First-principles data

[r²SCAN+U] monoclinic BaMn2O4 in P2_1/c: volume = 14 A^3/atom
[r2SCAN] V3H4 in Fd-3m: magnetization M = 0.2 μB per atom
[r2SCAN] cubic Mg3CdTe4(110) in P-43m: surface energy γ = 0.4 J m⁻²
[phonons alone in r²SCAN, at 300 K] cubic Cu3AsS4 in P-43m: electron λ_mfp (300 K, r2SCAN, any SOC correction applied) = 6.0 nm, phonon contribution to the electrical resistivity at 300 K = 71.96 μΩ·cm
[r2SCAN] Pd5Te7 in C2/m: density = 8.09 g/cm³, decomposition energy ΔEd (compound minus competing phases) = 103 meV per atom, cohesive energy per atom = 3.28 eV atom⁻¹, density of states at the Fermi level = 0.51 per eV per atom
[HSE06] Rb2As3 in Fmmm: E_f = -0.4 eV atom⁻¹
[r²SCAN, of the electrons alone, at long wavelengths] sillenite Bi12GeO20: optical birefringence = 0.000, optical index n = 2.381 [observed: refractive index = 2.54 (single crystal, at 660 nm)]
[r2SCAN] rhombohedral Sc3MgRh4(01-15) in R-3m: surface energy γ = 2.0 J m⁻²
[HSE06+D3] orthorhombic Y2SeS2 in Immm: theoretical energy band gap = 2.6 eV
[r2SCAN] monoclinic Ti3BiTe in P2_1/m: redness minus yellowness (a* − b*) = -0.8
[r2SCAN] SrBiO3 in P21/c: LTC in the direction of easiest heat flow at 300 K from the phonon Boltzmann equation at the r2SCAN level = 1.97 W/m-K
[r2SCAN] monoclinic NiPdGe2(11-1) in P2_1/m, spin-paired calculation: surface energy γ = 1.2 J m⁻²
[r2SCAN] trigonal Ti3CN2 in P-3m1: bulk modulus = 285 GPa
[ensemble Monte Carlo (on r²SCAN's valleys corrected by HSE06)] SbSiTe3 in R-3: drop in electron drift velocity from its peak to its value at twice the peak field = 24 %, electron vd,max = 0.754 10⁷ cm/s, E-field to attain 90% of max. electron velocity = 9.2 kV/cm, electron drift mobility in the field direction from Monte Carlo simulation = 920 cm2/V·s, field Ep at the maximum of the electron velocity-field characteristic = 13 kV/cm, average energy per electron in an electric field of 100 kV/cm = 0.331 eV
[r²SCAN with independent particles and HSE06's gap, where absorption reaches 1 per μm] trigonal InS in P3m1 (remark: by direct transitions alone, 1.18 eV above the indirect gap): optical absorption edge taken at α = 1 μm⁻¹ = 2.16 eV
[Boltzmann equation in r²SCAN, with S's mass set to 79] tetragonal Li2EuGeS4 in I-42m, temperature: 300, mass of: S, mass: 79.0 (remark: without scattering by spins): average lattice thermal conductivity at 300 K (BTE, r2SCAN) with the atomic mass of one element changed = 2.52 W/m-K, largest principal value of the r2SCAN BTE lattice thermal conductivity tensor at 300 K with the mass of one element artificially altered = 2.75 W/m-K, lattice thermal conductivity along the least conductive direction at 300 K (BTE, r2SCAN, one element's atomic mass modified) = 2.07 W/m-K, ratio of maximum to minimum directional lattice thermal conductivity at 300 K from the Boltzmann transport equation with r2SCAN and an altered atomic mass for one element = 1.33, κ_lat (avg., isotopically pure, 300 K, r2SCAN-BTE, mass of one element modified) = 2.57 W/m-K, κL along a at 300 K (BTE, r2SCAN, one element's mass modified) = 2.75 W/m-K
[r2SCAN] monoclinic SrO2 in P2_1/m, spin-paired calculation: volume = 14 A^3/atom [observed: SrO2 (I4/mmm): volume = 13.76 Å³/atom (diffraction)]
[r2SCAN] orthorhombic Hf2N in Pnnm: density = 13.44 g/cm³, decomposition energy ΔEd (compound minus competing phases) = 4 meV per atom, cohesive energy per atom = 7.26 eV atom⁻¹, density of states at the Fermi level = 0.38 per eV per atom
[Boltzmann equation in r²SCAN+rVV10] zinc-blende CdSe in F-43m: ratio of κL in the most conductive direction to that in the least conductive at 300 K (Boltzmann transport, r²SCAN) = 1.00, lattice contribution to the thermal conductivity along the least conducting axis at 300 K, calculated by solving the BTE with the r²SCAN functional = 7.07 W/m-K, mean fractional phonon linewidth ⟨Γ/ω⟩ at T = 300 K from vdW-corrected r²SCAN = 2.6 %, isotropic average of the lattice thermal conductivity tensor at 300 K (Boltzmann transport, r2SCAN meta-GGA) = 7.07 W/m-K [observed: CdSe (wurtzite, P63mc): thermal conductivity = 0.09 W/(cm K) (300 K)]
[DD-r²SCANH] trigonal Li2Ti4O9 in P-3c1: DD-r2SCANH minimum direct gap minus fundamental gap = 0.10 eV
[an index that was given by hand] Sc6CoRu5 in Immm, gap: HSE06 (remark: with an index that was given by hand): mask-induced best-focus difference between two pitches = 6.7 nm, thickness needed to block 193 nm light to OD 3 = 40 nm, image contrast of the mask's dense lines = 93.5 %, index of refraction of the film at 193 nm = 2.00, k_film(193 nm) = 2.64
[r²SCANh] orthorhombic Y2TiO5: static εr = 14
[r2SCAN] Hf2Zn3 in I4/mmm: bulk modulus = 112 GPa
[r²SCAN+rVV10] LiMgAlF6 in P321: LTC in the direction of easiest heat flow at 300 K from the phonon Boltzmann equation at the r2SCAN level = 6.28 W/m-K